DFT results

[DFT (PBE)] ordered GaAs0.75P0.25 (space group P-43m, #215), lattice fixed to that of In4As3P (remark: doubtful; without LO-TO splitting): ω_max(Γ) = 219 cm-1
[PET-OMAD-S (machine-learned potential)] ScZnAlO4 (space group R3m, #160), (0001) biaxial strain, ε∥ = +2%, ε⊥ = 0 (remark: without LO-TO splitting): ω_max(Γ) = 663 cm-1
[PET-MAD-S 1.6 (machine-learned potential)] BiSbTe3, freestanding sheet, isotropic in-plane strain of +0.5% (remark: without LO-TO splitting): ω_max(Γ) = 174 cm-1
[PET-MAD-S 1.6 (machine-learned potential)] Sc4AlBN6 (space group P3m1) (remark: without LO-TO splitting): ω_max(Γ) = 1209 cm-1
[MACE-MPA-0 (machine-learned potential)] ordered Mg0.2Zn0.8O (space group P63mc, #186) (remark: without LO-TO splitting): ω_max(Γ) = 541 cm-1
[DFT (PBEsol)] BAlAsBi (space group P3m1) (remark: without LO-TO splitting): ω_max(Γ) = 706 cm-1
[SevenNet-0 (machine-learned potential)] cubic BaZrO3 (remark: without LO-TO splitting): ω_max(Γ) = 472 cm-1; vs measured: highest zone-centre phonon 516 cm⁻¹ (cubic perovskite, single crystal, infrared reflectivity with Kramers-Kronig analysis)
[DFT (PBE)] TlAl2P3 (space group I-4m2) (remark: without LO-TO splitting): ω_max(Γ) = 411 cm-1